Computed values

Task: estimate the r2SCAN result for hexagonal Lu-Fe compound LuFe2 in No. 194.
Answer: largest atom-resolved magnetic moment 2.55 μB, magnetization 0.94 T, Fermi-level spin polarization magnitude 63 % and energy of the lowest non-ferromagnetic order relative to the ferromagnetic state 28 meV per magnetic atom
Measurements on LuFe2 (Fd-3m) find an ordered moment of 1.7 μB (for Fe, by neutron diffraction) and a net moment of 0.967 μB/atom.

Q: What does r2SCAN give for monoclinic lithium iron iodide (LiFe2I6) in No. 15?
A: The largest atom-resolved magnetic moment is 3.60 μB, the magnetization is 0.00 T and the energy of the lowest non-ferromagnetic order relative to the ferromagnetic state is -10 meV per magnetic atom.

Task: estimate the r2SCAN result for Mn3N in P6322.
Answer: largest atom-resolved magnetic moment 3.11 μB, magnetization 0.00 T, Fermi-level spin polarization magnitude 0.00 % and energy of the lowest non-ferromagnetic order relative to the ferromagnetic state -99.8 meV per magnetic atom

Q: What does r2SCAN give for orthorhombic molybdenum iron phosphide (MoFeP) in No. 62 (remark: the magnetic order is undecided)?
A: The largest atom-resolved magnetic moment is 0.44 μB, the magnetization is 0.00 T, the Fermi-level spin polarization magnitude is 0.00 % and the energy of the lowest non-ferromagnetic order relative to the ferromagnetic state is -4 meV per magnetic atom.

Task: estimate the r²SCAN+U result for monoclinic magnesium molybdenum oxide (Mg4Mo2O9) in No. 15.
Answer: largest atom-resolved magnetic moment 0.49 μB, magnetization 0.15 T and energy of the lowest non-ferromagnetic order relative to the ferromagnetic state 1 meV per magnetic atom

Task: estimate the r2SCAN result for LiCo4B4 in P42/n.
Answer: largest atom-resolved magnetic moment 0.62 μB, magnetization 0.00 T, Fermi-level spin polarization magnitude 0.00 % and energy of the lowest non-ferromagnetic order relative to the ferromagnetic state -12 meV per magnetic atom

Q: What does HSE06 give for trigonal aluminum vanadium oxide (Al2V4O9) in No. 165 (remark: the magnetic order is undecided)?
A: The largest atom-resolved magnetic moment is 1.49 μB, the magnetization is 0.00 T and the energy of the lowest non-ferromagnetic order relative to the ferromagnetic state is -22 meV per magnetic atom.

Q: What does r²SCAN+U give for orthorhombic calcium vanadium oxide (CaV2O5) in No. 59?
A: The largest atom-resolved magnetic moment is 0.71 μB, the magnetization is 0.00 T and the energy of the lowest non-ferromagnetic order relative to the ferromagnetic state is -15 meV per magnetic atom.

Q: What does r²SCAN+rVV10 give for monoclinic Sr2CuO6H6 in No. 14 (remark: the magnetic order is undecided)?
A: The largest atom-resolved magnetic moment is 0.68 μB, the magnetization is 0.00 T and the energy of the lowest non-ferromagnetic order relative to the ferromagnetic state is 0.0 meV per magnetic atom.

Q: What does r2SCAN give for hexagonal Mg-Fe-Ga compound Mg2Fe3Ga in No. 194?
A: The largest atom-resolved magnetic moment is 2.81 μB, the magnetization is 0.00 T, the Fermi-level spin polarization magnitude is 0.00 % and the energy of the lowest non-ferromagnetic order relative to the ferromagnetic state is -8 meV per magnetic atom.

Task: estimate the r2SCAN result for orthorhombic gadolinium cobalt boride (GdCo2B6) in No. 71.
Answer: largest atom-resolved magnetic moment 6.94 μB, magnetization 0.00 T, Fermi-level spin polarization magnitude 0.00 % and energy of the lowest non-ferromagnetic order relative to the ferromagnetic state -4 meV per magnetic atom

Task: estimate the r²SCAN+U result for tetragonal zirconium molybdenum oxide (ZrMoO4) in No. 141.
Answer: largest atom-resolved magnetic moment 1.31 μB, magnetization 0.37 T and energy of the lowest non-ferromagnetic order relative to the ferromagnetic state 1 meV per magnetic atom

Task: estimate the r2SCAN result for tetragonal Ni-Pd compound Ni4Pd in No. 139.
Answer: largest atom-resolved magnetic moment 0.83 μB, magnetization 0.66 T, Fermi-level spin polarization magnitude 77 % and energy of the lowest non-ferromagnetic order relative to the ferromagnetic state 12 meV per magnetic atom

Q: What does r2SCAN give for orthorhombic cobalt aluminum boride (Co3Al2B2) in No. 65?
A: The largest atom-resolved magnetic moment is 0.84 μB, the magnetization is 0.39 T, the Fermi-level spin polarization magnitude is 5 % and the energy of the lowest non-ferromagnetic order relative to the ferromagnetic state is 22 meV per magnetic atom.

Task: estimate the r2SCAN result for hexagonal Fe-Ir compound Fe5Ir in No. 189.
Answer: largest atom-resolved magnetic moment 2.99 μB, magnetization 2.29 T, Fermi-level spin polarization magnitude 53 % and energy of the lowest non-ferromagnetic order relative to the ferromagnetic state 19 meV per magnetic atom

Task: estimate the r2SCAN result for V2RuB2 in P4/mbm (remark: the magnetic order is undecided).
Answer: largest atom-resolved magnetic moment 0.25 μB, magnetization 0.16 T, Fermi-level spin polarization magnitude 5 % and energy of the lowest non-ferromagnetic order relative to the ferromagnetic state 1 meV per magnetic atom